Simulation summary

HSE06 run on ZnPdSb₂ [#164] finished: cell volume per atom = 22 Å³/atom
LDA run on CsMgRbF₄ [#107] finished: hole effective mass mh* harmonically averaged over directions = 1.980 mₑ
HSE06 run on Cu₃PS₄ [#215] finished: cell volume per atom = 18 Å³/atom; vs observed: Cu3PS4 (Pmn21): volume 17.52 Å³/atom (diffraction)
HSE06 run on PtMo [#51], +1% uniaxial strain along [001], other dimensions held finished: lowest optical phonon frequency at Γ (imaginary shown as negative) = 96.82 1/cm
HSE06 run on AlLaSn [P4/nmm] finished: density of states within about 0.2 eV of the Fermi energy = 0.538 states/eV per atom
PBEsol run on Hg₇S₄Te₃ [#160] finished: elastic stiffness c44 = 12.10 GPa, Poisson's ratio (Voigt–Reuss–Hill average) = 0.363, longitudinal sound velocity vl (polycrystalline) = 2.969 km s⁻¹, shear sound speed (polycrystalline) = 1.376 km s⁻¹, elastic-constant Debye temperature TD = 150.1 K
MACE-MPA-0 (machine-learned potential) run on In₄AuPd₂ [#12] finished: lowest optical phonon frequency at Γ (imaginary shown as negative) = 52.15 1/cm
LDA run on LaGe₂Al₂ [#139] (remark: doubtful: it includes the strain energy of another functional's geometry) finished: E_f = -0.4 eV per atom
HSE06+D3(BJ) run on POBr [P4/nmm] finished: lowest optical phonon frequency at Γ (imaginary shown as negative) = -408.3 1/cm
Stillinger-Weber (force field) run on wurtzite ZnSe [P63mc], +3% uniaxial strain along [1-100], other dimensions held finished: ΔE vs. the undeformed cell = 6.707 meV/atom, axial stress under uniaxial loading (tensile positive) = 3.226 GPa
r2SCAN run on Ag2GeS2Te [Imm2] finished: cell volume per atom = 25 Å³/atom
r2SCAN run on Ruddlesden-Popper Sr2TiO4 [I4/mmm], +1.2% shear strain between [110] and [001] finished: computed Eg (direct) = 2.580 eV
r2SCAN+D3(BJ) run on Al₂TeSeAt₂ [#2] finished: average distance between Te and its 3 nearest neighbours = 2.671 Å
GFN1-xTB (tight binding) run on Pb₄Se₂STe [#8], -1% uniaxial strain along [001] finished: cell volume per atom = 26 Å³/atom
HISS run on Al₆Zn₂Ni [#189] (remark: without LO-TO splitting) finished: highest Γ-point phonon frequency = 333 1/cm
LDA run on NaAgCdGeSe4 [I-4], +1% uniaxial strain along [100], other dimensions held finished: computed band gap = 0.6 eV
r2SCAN+rVV10 run on Mo₄Se₃ [#166] finished: lowest optical phonon frequency at Γ (imaginary shown as negative) = -34.64 1/cm
OFR2 run on V6PtGa [Pm-3] finished: cell volume per atom = 13 Å³/atom
r2SCAN run on KRb3Sr4Bi4 [I4mm], +2.4% biaxial strain in the (001) plane finished: computed Eg (direct) = 1.180 eV
PET-MAD-S 1.6 (machine-learned potential) run on PdCu2Sn2 [P-6m2] (remark: without LO-TO splitting) finished: highest Γ-point phonon frequency = 228 1/cm
r2SCAN+D4 run on BiMgCaCl [#166] finished: me* = 0.34 mₑ
r2SCAN run on Ga3AlAsSb3 [Cm] (remark: without LO-TO splitting) finished: highest Γ-point phonon frequency = 331 1/cm
HSE06 run on Cd₂Be₂STe₃ [#25], on the lattice of Be2Hg2STe3 finished: computed Eg (direct) = 1.902 eV
r2SCAN run on AlIr₂Ti [#225], on the lattice of TiCo2Al finished: lowest optical phonon frequency at Γ (imaginary shown as negative) = 136.8 1/cm